First-principles data

| Compound | Symmetry | Case | measured | Method | Remark | Atomic volume [Å³ per atom] |
|---|---|---|---|---|---|---|
| AlTlPAs | Pmm2 | - | - | PET-OMat-S (machine-learned potential) | - | 26 |
| Ba2TiSnO6 | Pmm2 | - | - | GGA-PBE | - | 14 |
| MoW₂O₉ | Cmmm | +3% uniaxial strain along [001] | - | GGA-PBE | - | 14 |
| Hg₆Se₅Te | P3m1 | - | - | Stillinger-Weber (force field) | - | 29 |
| ordered Ga₀.₅Al₀.₅As | P3m1 | P3m1 order with 50% unlike pairs | - | MACE-MPA-0 (machine-learned potential) | - | 24 |
| Na₂Se | P6₃/mmc | - | Na2Se (Fm-3m): volume 26.31 Å³/atom (diffraction) | r²SCAN | - | 23 |
| ordered Ga₀.₅Al₀.₅P | P3m1 | - | - | PET-OMat-S (machine-learned potential) | - | 21 |
| SiO₂ | C222₁ | -3% biaxial strain in the (100) plane | unstrained SiO2 (C2221): volume 15.08 Å³/atom (diffraction) | GGA-PBEsol | - | 14 |
| Ga₂In₂P₃As | R3m | - | - | GGA-PBEsol | - | 23 |
| MnTe₂ | Pa-3 | - | - | LAK | doubtful | 31 |
| Mo₂W₂S₇Se | P3m1 | at 0.5 GPa | - | GFN1-xTB (tight binding) | doubtful: it relaxed to a cell whose proportions differ from the given one's by over 8% | 17 |
| RuFeCr₂N | P4/mmm | at 4.5 GPa | - | SevenNet-l3i5 (machine-learned potential) | - | 11 |
| Ni4In7Sb | R3m | -1.2% biaxial strain in the (0001) plane | - | DFT-LDA | - | 19 |
| SnMg₄SiO₈ | F-43m | - | - | SCAN | - | 10 |
| alpha-LiAlO2 | R-3m | at 3 GPa | LiAlO2 (P41212) at ambient pressure: volume 10.43 Å³/atom (345 K, diffraction) | PET-OMat-S (machine-learned potential) | - | 8 |
| hexagonal La2O2S | P-3m1 | -1.2% biaxial strain in the (11-20) plane | unstrained La2O2S (P-3m1): volume 19.70 Å³/atom (diffraction) | GGA-PBEsol | - | 19 |
| Sn₃PbBa₂O₉ | P4/mmm | - | - | GGA-PBE | - | 14 |
| WS₃ | Pm-3m | - | - | GGA-PBEsol | - | 25 |
| ordered Sn₀.₂₅Si₀.₇₅O₂ | C2 | - | - | rigid-ion Morse (force field) | - | 15 |
| gamma-TiCu | P4/nmm | at 16 GPa | TiCu (P4/nmm) at ambient pressure: volume 14.22 Å³/atom (diffraction) | EAM (force field) | - | 13 |
| rutile VO₂ | P4₂/mnm | started as P21/c | volume 9.77 Å³/atom (diffraction) | SevenNet-l3i5 (machine-learned potential) | doubtful: it relaxed to a cell whose proportions differ from the given one's by over 8% | 10 |
| TiPdGe | P-62m | -1.5% biaxial strain in the (0001) plane | unstrained TiPdGe (P-62m): volume 15.52 Å³/atom (293 K, diffraction) | GGA-PBE | - | 16 |
| ScGaIn₃N₅ | R3m | - | - | PET-OMat-S (machine-learned potential) | - | 15 |
| AlCuTe₂ | P3m1 | at 6 GPa | - | GGA-PBEsol | - | 25 |